First-principles data

DFT-HSE06 run on rhombohedral NaLuO2 (No. 166) finished: volume = 13 Å³/atom
r²SCAN+rVV10 run on tetragonal Na16In2S7 (No. 123) finished: volume = 23 Å³/atom
DFT-r2SCAN run on trigonal LaRhSeO6 (No. 149) finished: volume = 13 Å³/atom
DFT-r2SCAN run on tetragonal NaAgF4 (No. 140) finished: volume = 13 Å³/atom; vs lab value: volume 13.50 Å³/atom (diffraction)
DFT-r2SCAN run on K2P2O5 (P-1) finished: volume = 17 Å³/atom
DFT-r2SCAN run on triclinic Cu2OF3 (No. 2) finished: volume = 11 Å³/atom
r²SCAN+rVV10 run on trigonal SbSeBr (No. 156) finished: volume = 30 Å³/atom
r²SCAN+rVV10 run on hexagonal Rh3InPb2 (No. 187) finished: volume = 20 Å³/atom
r²SCAN+rVV10 run on tetragonal Li5Pt2 (No. 127) finished: volume = 15 Å³/atom
DFT-r2SCAN run on trigonal CaMg7Pd (No. 149) finished: volume = 22 Å³/atom
r²SCAN+rVV10 run on cubic U3Fe3Sb4 (No. 220) finished: volume = 21 Å³/atom
DFT-r2SCAN run on monoclinic MgHf2S4 (No. 10) finished: volume = 20 Å³/atom
DFT-r2SCAN run on tetragonal HoZnBiO (No. 129) finished: volume = 20 Å³/atom
r²SCAN+rVV10 run on monoclinic Zn2Se4O9 (No. 5) finished: volume = 14 Å³/atom
DFT-r2SCAN run on Sr3Ga2TiO8 (Pm) finished: volume = 13 Å³/atom
r²SCAN+rVV10 run on monoclinic KNaCeTeO6 (No. 5), no spin finished: volume = 18 Å³/atom
r²SCAN+rVV10 run on rhombohedral Cs3Cu3Sb2 (No. 166) finished: volume = 34 Å³/atom
DFT-r2SCAN run on orthorhombic PrTa3O9 (No. 65) finished: volume = 14 Å³/atom; vs lab value: PrTa3O9 (P21/m): volume 12.88 Å³/atom (diffraction)
DFT-r2SCAN run on Ta2RuH (I4/mcm) finished: volume = 13 Å³/atom
DFT-HSE06 run on trigonal GeSbAsO6 (No. 149) finished: volume = 11 Å³/atom
DFT-r2SCAN run on LaRhS3 (Cmcm) finished: volume = 20 Å³/atom
DFT-r2SCAN run on Ca2ZnBiAs (Cmc21) finished: volume = 27 Å³/atom
DFT-r2SCAN run on GeF2 (Ama2), no spin finished: volume = 17 Å³/atom; vs lab value: GeF2 (P212121): volume 16.73 Å³/atom (diffraction)
r²SCAN+rVV10 run on tetragonal LaCu5PO (No. 129) finished: volume = 14 Å³/atom
r²SCAN+rVV10 run on orthorhombic Cs2CdTe2 (No. 55) finished: volume = 48 Å³/atom
DFT-r2SCAN run on NaBa2(BO3)F2 (P-421m) finished: volume = 15 Å³/atom
DFT-r2SCAN run on rhombohedral B2C2O7 (No. 155) finished: volume = 10 Å³/atom
DFT-r2SCAN run on tetragonal Nb2Co2GaSb (No. 115) finished: volume = 16 Å³/atom
r²SCAN+rVV10 run on triclinic Na3Sn2Cl7 (No. 1) finished: volume = 28 Å³/atom
r²SCAN+rVV10 run on trigonal Pb2Bi2HgTe5 (No. 164) finished: volume = 35 Å³/atom
DFT-r2SCAN run on A15 Ta3Sn finished: volume = 19 Å³/atom; vs lab value: volume 18.36 Å³/atom (diffraction)
DFT-r2SCAN run on UBe16C9 (P63/mmc) finished: volume = 7 Å³/atom